Ba$_2$SrPbTe$_2$S$_2$ (space group P2/m, No. 10) was studied in PBEsol, where its incompressibility equals 41 GPa. Within HSE03+SOC, Cs2KRbSe2 (space group P-4m2) (on the lattice of Cs2KRbTe2) is found to have a calculated E$_{gap}$ of 2.00 eV. Within PBEsol, BeZn$_4$SeTe$_4$ (space group R3m, No. 160) (remark: doubtful) is found to have a mean clamped-ion dielectric constant of 8.488, a Tr(κ$_L$)/3 at room temperature of 11.10 W/m-K, an in-plane (⊥ c) lattice thermal conductivity at room temperature of 12.29 W/m-K, a phonon thermal conductivity along the c-axis at room temperature of 8.720 W/m-K, an isotropic average of the lattice thermal conductivity tensor at room temperature in the absence of isotopic disorder of 11.56 W/m-K and a long-wavelength refractive index n$_∞$ averaged over polarisation directions of 2.913. Within LDA (VWN)+SOC, ordered W$_{0.5}$Mo$_{0.5}$Ru (space group I4/mmm, No. 139) is found to have an electronic density of states near the Fermi level (within about 0.2 eV) of 1.040 states/eV per atom and a mean Fermi speed of 5.428 10⁵ m/s. In$_3$PAsSb (space group Cm, No. 8) was studied in PBEsol, where its average volume per atom equals 29.3 Å³ per atom. Within r2SCAN, ordered AgBiS$_{1.5}$Se$_{0.5}$ (space group C2, No. 5) (same cell size and shape as Ag$_2$Tl$_2$S$_3$Se) is found to have a lowest zone-center optical phonon frequency (negative if imaginary) of -35.57 1/cm. Rh$_7$In (space group Fm$\bar{3}$m, No. 225) was studied in PBEsol+DMFT, where its calculated E$_{gap}$ equals 0.00 eV. Ga7P2As5 (space group R3m) was studied in PBEsol (remark: doubtful), where its mean clamped-ion dielectric constant equals 12.85, its Tr(κ$_L$)/3 at room temperature equals 29.27 W/m-K, its in-plane (⊥ c) lattice thermal conductivity at room temperature equals 31.27 W/m-K, its phonon thermal conductivity along the c-axis at room temperature equals 25.27 W/m-K, its isotropic average of the lattice thermal conductivity tensor at room temperature in the absence of isotopic disorder equals 29.83 W/m-K and its long-wavelength refractive index n$_∞$ averaged over polarisation directions equals 3.584. As measured, SiC (3-layer polytype, F-43m) has a highest zone-centre phonon of 795 cm⁻¹ (Raman). SiC (space group Imm2) was studied in PBEsol (remark: without LO-TO splitting), where its highest optical phonon frequency at Γ equals 908 1/cm. Sb$_2$OSe$_2$ (space group C2/m, No. 12) was studied in r²SCAN+D3(BJ), where its calculated density equals 5.804 g/cm^3, its mean nearest-neighbour distance equals 2.362 Å, its lattice parameter a equals 11.37 Å, its lattice constant b equals 4.106 Å, its c equals 10.53 Å and its β (conventional cell) equals 103.6 degrees. Within WC, AgNiSn (space group P4/nmm, No. 129) is found to have an electronic density of states near the Fermi level (within about 0.2 eV) of 0.594 states/eV per atom. Within rMS-RPBEl, TiNb$_2$CN$_2$ (space group Amm2, No. 38) is found to have an electronic density of states near the Fermi level (within about 0.2 eV) of 0.692 states/eV per atom. Within DD-r²SCANH+SOC, TiGeO$_4$ (space group I4$_1$/a, No. 88) (same cell size and shape as HfGeO$_4$) is found to have a calculated minimum vertical band gap of 4.226 eV. VCu$_3$ (space group Pm$\bar{3}$m, No. 221) was studied in PBEsol, where its polycrystalline longitudinal elastic wave velocity v$_l$ equals 5.229 km s⁻¹, its transverse elastic wave velocity in the polycrystal equals 2.509 km s⁻¹ and its Debye temperature from elastic constants equals 363.9 K. CoRh$_4$Ti$_5$ (space group P4/mmm, No. 123) was studied in PBEsol, where its electronic density of states near the Fermi level (within about 0.2 eV) equals 1.294 states/eV per atom. Ba$_4$NiPt (space group P2/m, No. 10) was studied in r²SCAN+rVV10, where its average volume per atom equals 43.1 Å³ per atom. Mn2Co3Al (space group Cmmm) was studied in PBEsol, where its electronic density of states near the Fermi level (within about 0.2 eV) equals 0.440 states/eV per atom, its spin polarisation near the Fermi level equals 89.56 %, its Voigt–Reuss–Hill shear modulus equals 118.7 GPa, its Hill-averaged Young's modulus equals 302.0 GPa, its largest local magnetic moment (spin contribution) equals 2.624 Bohr magnetons and its Poisson's ratio from the Hill-averaged bulk and shear moduli equals 0.272. CsB2NbO6 (space group R-3m) was studied in N12 (remark: without LO-TO splitting), where its highest optical phonon frequency at Γ equals 1239 1/cm. Ba6S5Te (space group C2/m) was studied in PBEsol, where its transverse elastic wave velocity in the polycrystal equals 2.278 km s⁻¹ and its Debye temperature from elastic constants equals 234.4 K. In experiments on unstrained PtS (P42/mmc), a = 3.47, c = 6.11 Å (X-ray powder diffraction) and the density is 10.04 g/cm³ (298 K). Within r2SCAN, cooperite (PtS) (-1.5% equibiaxial strain in (100)) is found to have a c of 6.019 Å, a calculated density of 10.27 g/cm^3, a mean nearest-neighbour distance of 2.302 Å, a minimum distance from Pt to its nearest neighbors of 2.298 Å, a distance from platinum to the furthest atom in its first coordination sphere of 2.313 Å and a relative change in the (100) interplanar spacing of 1.340 %. Within LDA, ordered Zn$_{0.2}$Cd$_{0.8}$Se (space group I$\bar{4}$, No. 82) is found to have a directionally averaged hole effective mass (harmonic mean) of 0.102 m₀. Pd$_3$Co$_2$CuIn$_6$ (space group R$\bar{3}$, No. 148) was studied in PBEsol, where its ΔH$_f$ equals -0.09 eV atom⁻¹. ordered Ca$_2$SnTe$_{3.5}$Se$_{0.5}$ (space group Pm, No. 6) was studied in PBEsol (remark: without LO-TO splitting), where its highest optical phonon frequency at Γ equals 191 1/cm. Ga$_3$BAs$_2$Sb$_2$ (space group Pmm2, No. 25) was studied in PET-OMAD-S (machine-learned potential), where its average volume per atom equals 22.8 Å³ per atom. LiGa2Ge (space group P4/mmm) was studied in WC, where its calculated E$_{gap}$ equals 0.00 eV. Within optB86b-vdW, In$_2$GaAs$_2$Sb (space group P3m1, No. 156) (-1.6% [0001] uniaxial strain) is found to have an electronic density of states near the Fermi level (within about 0.2 eV) of 0.069 states/eV per atom. ω-Ti (+1.5% [0001] uniaxial strain) was studied in HSEsol (remark: without LO-TO splitting), where its highest optical phonon frequency at Γ equals 250 1/cm. Within PBEsol, LiZrIrPb (space group F$\bar{4}$3m, No. 216) is found to have a lowest zone-center optical phonon frequency (negative if imaginary) of 135.2 1/cm, a Tr(κ$_L$)/3 at room temperature of 7.416 W/m-K, an isotropic average of the lattice thermal conductivity tensor at room temperature in the absence of isotopic disorder of 7.503 W/m-K, a mean clamped-ion dielectric constant of 18.89, a long-wavelength refractive index n$_∞$ averaged over polarisation directions of 4.347 and an optical birefringence (extraordinary minus ordinary) of 0.000. Within r2SCAN, Y$_2$ZrScP$_2$ (space group Immm, No. 71) (+0.8% equibiaxial strain in (001)) is found to have an average volume per atom of 21.1 Å³ per atom. Within vdW-DF3-opt2, SnPbGe$_2$Te$_6$ (space group P312, No. 149) (remark: doubtful: the cell and its end members may not have kept one structure) is found to have an energy of mixing ΔE$_{mix}$ (reference states: SnGeTe$_3$ and PbGeTe$_3$, both in space group P$\bar{3}$1m) of -4.323 meV/atom. Within SevenNet-0 (machine-learned potential), Li3Sb (space group Fm-3m) (remark: without LO-TO splitting) is found to have a highest optical phonon frequency at Γ of 293 1/cm. W$_2$RuCu (space group Cmmm, No. 65) was studied in SOGGA11 (remark: doubtful), where its mean Fermi speed equals 4.560 10⁵ m/s.